hybrid DFT (HSE06) run on ordered Mg0.25Cd0.25Zn0.5 in Cmmm, no. 65 finished: theoretical band-gap energy = 0.00 eV
hybrid DFT (HSE06) run on Mg5CdO6 in P2/m, no. 10 finished: theoretical band-gap energy = 4.53 eV
B1WC run on GaAlO3 in R-3, no. 148 finished: theoretical band-gap energy = 5.72 eV; vs measured: GaAlO3 (alloy, R-3c): band gap 6.45 eV (film, XPS energy-loss onset)
DFT (LDA) run on Be2ZnSe3 in Cc, no. 9 finished: theoretical band-gap energy = 2.71 eV
hybrid DFT (HSE06) run on CuIn2AsS2 in I-4m2, no. 119 finished: theoretical band-gap energy = 0.66 eV
hybrid DFT (HSE06) run on ScLa2Zn3 in P4/mmm, no. 123 finished: theoretical band-gap energy = 0.00 eV
TASK run on Ca4AlGa3O10 in Fmm2 finished: theoretical band-gap energy = 4.53 eV
hybrid DFT (HSE06) run on KNaNb2O6 in Pm, -1.5% biaxial strain in the (001) plane finished: theoretical band-gap energy = 3.40 eV